ilmenite-type LiTaO3 [R-3] was studied in DFT-HSE06, where its theoretical E_gap equals 6.08 eV. Experimentally, LiTaO3 (R3c) has a band gap of 4.7 eV.

Within r2SCAN+rVV10, CaIrO3-type sodium magnesium trifluoride is found to have a bulk modulus B0 of 75 GPa. In the lab, it shows a bulk modulus of 54 GPa (powder, high-pressure XRD equation of state extrapolated to zero pressure).

Within r2SCAN+rVV10, tetragonal lithium fluoroborate (LiBF4) [P-42m, no. 111] is found to have an enthalpy of formation of -3.15 eV per atom. As measured, LiBF4 (P3121) has a formation enthalpy of -1843 kJ/mol (298.15 K, National Bureau of Standards critical evaluation of thermochemical measurements).

Within r2SCAN+rVV10, Cs2AgCrBr6 [Fm-3m] is found to have a largest site-resolved magnetic moment of 2.91 μ_B, a saturation magnetisation μ_0M_s of 0.00 T and an energy of the lowest non-ferromagnetic order relative to the ferromagnetic state of -7 meV per magnetic atom.

HfMnH7 [R3m] was studied in DFT-r2SCAN, where its energy above the convex hull of competing phases equals 20 meV/atom.

Within r2SCAN+rVV10, RbNa2AuSi4 [Pmmn] is found to have a bulk modulus B0 of 31 GPa.

Within PBEsol+DMFT at 600 K with a fixed double counting, paramagnetic, tetragonal Al2ZnMn2Si2 [I4/mmm, no. 139] (double counting: fixed, kelvin: 600) is found to have a gap in the paramagnetic DMFT spectral function of 0.0 eV, a m*/m_band (DMFT) of 1.2, a DMFT Sommerfeld coefficient Cel/T per formula unit of 2.1 mJ/(mol K²), a largest long-time local moment (z component, paramagnetic DMFT) of 0.0 μ_B and a largest single-axis instantaneous local moment from dynamical mean-field theory of 1.75 μ_B.

Within PBEsol+DMFT at 600 K, monoclinic V2ThO6 [C2/m, no. 12] (double counting: following, kelvin: 600) is found to have a proportion of states on the magnetic ions at that gap's poorer edge of 0.0 %.